Calculated properties

DFT-HSE06 predicts that ilmenite-type LiNbO3 (R-3) has a unit-cell parameter a of 5.194 Å, a lattice parameter c of 14.27 Å, a calculated density of 4.416 g/cc, an average nearest-neighbor distance of 1.930 Å, a minimum first-shell distance around Nb of 1.875 Å and a distance from niobium to the furthest atom in its first coordination sphere of 2.117 Å. Experiment gives it a = 5.212, c = 14.356 Å (powder, Powder X-ray Rietveld refinement). Experiment gives LiNbO3 (R3c) a density of 4.64 g/cm³ (298 K). GAM predicts that MgHfPb₂O₆ (F-43m, cubic) has an E_f of -1.4 eV per atom. MGGAC predicts that Rh₂AlInO₈ (P-1, triclinic) has an electronic DOS in a window of about ±0.4 eV centered on the Fermi energy of 0.530 states/eV per atom. OFR2 predicts that Rh₂CuAl (P2/m, monoclinic) has an electronic DOS in a window of about ±0.2 eV centered on the Fermi energy of 0.604 states/eV per atom. DFT-PBEsol predicts that In₃Al₂B₂N₇ (I4mm, tetragonal) (external pressure of 3 GPa) has an atomic volume of 10 Å3/atom. DFT-r2SCAN predicts that Cd₄Mg₂SeTe₅ (Cm, monoclinic) (at the lattice parameters of Hg₄Mg₂SeTe₅) has an average nearest-neighbor distance of 2.764 Å and a mean distance d_avg of the 4 nearest atoms from the Cd site of 2.817 Å. PET-OMat-S+D3(BJ) (machine-learned potential) predicts that NpBr₃ (P6₃/m, hexagonal) has an E_f of -1.6 eV per atom. Experimentally, it has a formation enthalpy of -725 kJ/mol (hexagonal, 298 K). EAM (force field) gives PdCu₂Al (P4/mmm, tetragonal) (remark: doubtful: it relaxed to a cell whose proportions differ from the given one's by over 8%; without LO-TO splitting) a highest Γ-point phonon frequency of 287 cm-1.